First-principles data

According to MACE-MPA-0 (machine-learned potential), Y2Ga2AlN5 (space group I4mm) has a lowest optical phonon at the zone centre (negative if imaginary) of -337.4 cm⁻¹.

At the DFT-PBEsol level, hexagonal O₃SrTi (space group P6₃/mmc, hexagonal) (+1.2% isotropic strain within the (0001) plane) shows a hole mass (harmonic mean over directions) of 1.472 m_e, an energy relative to the unstrained cell of 3.272 meV/atom and a mean in-plane stress, positive in tension of 3.587 GPa.

According to DFT-PBEsol, Sb3O7F (space group Cmmm) (+2% biaxial strain in the (010) plane, other dimensions held) has a density of states within about 0.4 eV of the Fermi level of 0.143 states/eV per atom.

At the SevenNet-0 (machine-learned potential) level, tetragonal BCo₂ (space group I4/mcm, tetragonal) (+2% isotropic strain within the (001) plane) shows a volume of 8.8 Å³ per atom. When unstrained BCo2 (I4/mcm) is measured, the volume is 8.85 Å³/atom (diffraction).